Computed values

* CuAlSTe (space group I212121): PBEsol effective mass of electrons 0.18 m_e
* platinum diantimonide (space group Fm-3m, cubic): r²SCAN (remark: without LO-TO splitting) highest Γ-point phonon frequency 130 cm⁻¹ [experiment: PtSb2 (Pa-3): highest zone-centre phonon 202 cm⁻¹ (single crystal, 295 K, far-infrared reflectivity)]
* AuSbS3 (space group Cmc2_1, orthorhombic): HISS calculated bandgap energy 1.1 eV
* PdLaSiN (space group P4/nmm, tetragonal): PET-OMat-S (machine-learned potential) Hill shear modulus 53.62 GPa, Young's modulus (Voigt–Reuss–Hill average) 141.1 GPa, elastic modulus C11 158.7 GPa, elastic modulus C12 94.55 GPa, elastic modulus C13 106.7 GPa, elastic modulus C33 250.8 GPa
* Zn3BeS2Se2 (space group Pm, monoclinic): HSE06 mean distance between the beryllium site and the 4 closest atoms 2.222 angstrom
* 8H-carborundum (space group P6_3mc, hexagonal): r²SCAN minimum optical phonon frequency ω_min at the Γ point (imaginary modes negative) 114.9 cm⁻¹
* InGa3P2Sb2 (space group R3m): LDA minimum optical phonon frequency ω_min at the Γ point (imaginary modes negative) 29.84 cm⁻¹
* InSr2BaO (space group P4/mmm, tetragonal): PBEsol minimum optical phonon frequency ω_min at the Γ point (imaginary modes negative) 64.88 cm⁻¹
* InCa2SbO6 (space group C2/m, monoclinic), +1.6% isotropic strain within the (100) plane: r²SCAN average volume per atom 13 A^3/atom
* AlZnMo4C2 (space group P-6m2, hexagonal): PBEsol elastic modulus C33 316.1 GPa, elastic modulus C44 139.3 GPa, Hill-averaged Poisson ratio 0.255, isotropic aggregate VP 6.758 km s⁻¹, S-wave velocity of the polycrystalline material 3.875 km s⁻¹, Debye characteristic temperature from elastic data 545.1 K
* GeSi5C5Sn (space group P3m1, trigonal), +1.6% isotropic strain within the (0001) plane: PBEsol DOS within ~0.4 eV of EF 0.115 states/eV per atom, ⟨σ∥⟩ (tension positive) 4.939 GPa
* AlAu2Mg (space group P6_3/mmc, hexagonal): HSE06 elastic modulus C33 175.6 GPa, elastic modulus C44 43.55 GPa, Hill-averaged Poisson ratio 0.301, isotropic aggregate VP 4.090 km s⁻¹, S-wave velocity of the polycrystalline material 2.184 km s⁻¹, Debye characteristic temperature from elastic data 277.3 K
* Pd7Fe (space group Fm-3m, cubic): EAM (force field) average volume per atom 14 A^3/atom
* AgCa2Si (space group Fm-3m, cubic): MS-PBEl calculated bandgap energy 0.0 eV
* Ta3Si4 (space group I4/mmm, tetragonal): r²SCAN DOS within ~0.2 eV of EF 0.386 states/eV per atom
* WMoTi4C4 (space group Pm, monoclinic): r²SCAN formation energy -0.8 eV/atom
* Sn4CdTe5 (space group I4/mmm, tetragonal): r²SCAN minimum optical phonon frequency ω_min at the Γ point (imaginary modes negative) -27.79 cm⁻¹
* Cs2Ga2As2O (space group C2/m): HSE06 calculated bandgap energy 1.7 eV
* CuCsCl2 (space group P4/nmm, tetragonal): LAK (remark: doubtful) hole effective mass (harmonic mean over directions) 2.937 m_e
* PdBaO3 (space group P6_3mc, hexagonal): BLYP calculated smallest direct gap 1.481 eV
* AlBa2AsO6 (space group Fm-3m, cubic): SevenNet-0 (machine-learned potential) formation energy -2.3 eV/atom
* GaTaTiC (space group P-3m1, trigonal): MACE-MPA-0 (machine-learned potential) (remark: without LO-TO splitting) highest Γ-point phonon frequency 580 cm⁻¹
* Ga6AuLa (space group P4/mmm, tetragonal), at p = 20 GPa: PBEsol DOS within ~0.2 eV of EF 0.245 states/eV per atom
* CsBrCl2 (space group R-3m): PBEsol formation energy -1.2 eV/atom